DFT results

AlInO3 (R3c), (11-20) surface, 10.4 Å film / PBE / average nearest-neighbour interatomic distance 1.924 angstrom / separation of the film's two opposite outermost atomic planes 9.673 angstrom / shortest nearest-neighbor distance 1.809 angstrom
GeSiW(010) (Pmmn), 12.0-Å-thick slab / PET-OMat-S (machine-learned potential) / γ_surf 1.6 J m-2
CNbOV (R3m) / MACE-MPA-0 (machine-learned potential) (remark: doubtful: it relaxed to a cell whose proportions differ from the given one's by over 8%) / minimum optical phonon frequency ω_min at the Γ point (imaginary modes negative) 118.9 cm^-1
hafnium tin selenide HfSnSe4 (P-3m1), substitutional Nb on the Sn site, 16.7% Nb-doped / r²SCAN+D3(BJ) / a-axis lattice constant 3.783 angstrom / cell parameter along the c axis 24.80 angstrom / average of the 6 shortest interatomic distances from the doping site 2.610 angstrom / change in average atomic volume -0.429 %
titanium nickel silicide TiNiSi2 (Pmmn), (001) slab, 4.8-Å-thick slab / PW91 / workfunction 3.9 eV
copper oxide CuO, (101)-cut slab, thickness ~8 Å, S replacing the outermost O atoms / AM05 / workfunction 5.3 eV
CsCl-type AlCo / LDA / DOS near E_F (about ±0.4 eV) 0.448 states/eV per atom
L12 NbRu3, neutral O interstitial, Ru-rich case, periodic cell with 32 atoms / SevenNet-0 (machine-learned potential) / energy of formation 0.8 eV
hexagonal CdS(10-10), 14.6-Å-thick slab / HSE06@PBE / ionization potential (IP) 6.6 eV; vs measured: CdS (P63mc): ionisation energy 7.26 eV (photoemission)
ordered W0.25Mo0.75N (P-3m1), substitutional C on the N site (next to 3 Mo and 3 W), substituted fraction x = 1/16 / PBEsol / a-axis lattice constant 2.837 angstrom / cell parameter along the c axis 11.36 angstrom / average of the 6 shortest interatomic distances from the doping site 2.161 angstrom / change in average atomic volume 0.210 %
Ge2BiSbTe5 (Cm), (010) surface, 12.3 Å film / PBEsol / E_vac − E_CBM 3.9 eV
In4GaAlAs6 (P1), neutral In vacancy (site 1 of 4), 36-atom cell, from the pure elements / PET-OMat-S (machine-learned potential) / energy of formation 3.0 eV
6H-CdI2 (P-3m1), atomically thin sheet, N = 2 layers / PBE+D3(BJ) / ionization potential (IP) 6.3 eV
Al5As4GaSb2 (P3m1) / r²SCAN+D3(BJ) (remark: doubtful: it includes the strain energy of another functional's geometry) / ΔH_mix relative to Ga3SbAs2 (P3m1) and Al3SbAs2 (P3m1) 10.39 meV per atom
PdNiGeSi (P21/m), (001) surface, 12.0 Å film / PBE (remark: doubtful: it includes the strain energy of another functional's geometry) / γ_surf 1.2 J m-2
NiAg (P4/mmm) / PW91 (remark: doubtful: it includes the strain energy of another functional's geometry) / mixing enthalpy (reference states: Ni and Ag, both in space group Fm-3m) 329.7 meV per atom
palladium phosphide Pd3P (Pnma), (010) slab, 3.7-Å-thick slab / r2SCAN / workfunction 4.5 eV
zinc blende CdSe (F-43m) / PET-OMat-S (machine-learned potential) / polycrystalline longitudinal sound velocity 3.506 km/s / speed of sound (shear waves, polycrystal) 1.712 km/s / Θ_D (elastic) 184.4 K; vs measured: CdSe (P63mc): longitudinal speed of sound 3.86 km/s (300 K), transverse speed of sound 1.54 km/s (300 K), Debye temperature 180 K
2H-SnS2 (P-3m1), sheet, 3 layers / PBE / E_vac − E_CBM 5.2 eV; vs measured: SnS2 (P-3m1): electron affinity 4.2 eV
CSi(010) (Cm), 4.2-Å-thick slab / PET-MAD-S 1.6 (machine-learned potential) / γ_surf 1.5 J m-2; vs measured: CSi (phase not stated): mean surface energy 2.8 J/m² (ceramic)
CHfK4S6(010) (Imm2), 5.7-Å-thick slab / optB86b-vdW / ionization potential (IP) 4.1 eV
cesium sodium tantalum sulfide Cs2NaTaS4 (Fddd) / PBE / electron effective mass 1.41 m₀
tetragonal PdO (P42/mmc), neutral O interstitial, 32-atom cell, Pd-rich / PBE / energy of formation 2.8 eV
γ-InSe (R3m), sheet, 1 layer / LDA (VWN) / electron effective mass 0.17 m₀
lithium niobium oxide LiNb2O5 (Pmmn) / r2SCAN / DOS near E_F (about ±0.4 eV) 0.105 states/eV per atom
BaO3Se(100) (P21/m), 8.9-Å-thick slab / PBE / ionization potential (IP) 5.0 eV
ordered Zr0.25Ti0.75N (Pm-3m), neutral Ti vacancy, periodic cell with 32 atoms / WC / DOS near E_F (about ±0.4 eV) 0.404 states/eV per atom
3R graphite (C), substitutional N, 6.25% N-doped / LDA (remark: doubtful) / calculated largest gap near E_F 0.228 eV; vs measured: undoped C (phase not stated): band gap 5.48 eV (0 K, indirect)
BaMgGe (P4/nmm) / PBEsol / DOS near E_F (about ±0.2 eV) 0.124 states/eV per atom
magnesium scandium aluminum oxide MgScAlO4 (R3m), (11-20) slab, 8.2-Å-thick slab / HSE06 / E_vac − E_CBM 1.6 eV
N2OSiTi(010) (Cc), 5.8-Å-thick slab / PBEsol / ionization potential (IP) 5.3 eV
Rh, (110)-cut slab, thickness ~13 Å, Ni replacing the outermost Rh atoms / revPBE / calculated band gap 0.0 eV